BaCaBe4P4 (Cmmm) by r2SCAN => mean atomic volume 17.0 Å³/atom
Fe3MoO6 (Pna21) by r2SCAN+U => K_0 174 GPa
NaBaPoBr (P4/nmm) by r2SCAN => net spin moment 0.00 μB per atom
magnesium antimonide (I-42d), NSP calculation by r2SCAN+rVV10 => mean atomic volume 29.2 Å³/atom; vs expt.: Mg3Sb2 (P-3m1): volume 26.18 Å³/atom (diffraction)
Ac3MgAgAs4 (R3m) by r2SCAN+rVV10 => K_0 66 GPa
Fe2PdAg (Pmma) by r2SCAN => mass per unit volume 9.67 g/cm³, decomposition energy ΔE_d (compound minus competing phases) 3 meV/atom, cohesive energy E_c 4.14 eV per atom, DOS at E_F 0.53 per eV per atom
spinel ZnSc2S4 by r2SCAN (remark: without LO-TO splitting) => highest phonon wavenumber at q = 0 (without LO–TO splitting) 379 cm⁻¹
CuCoSe2 (R3m) by r2SCAN+rVV10 => theoretical E_gap 0.00 eV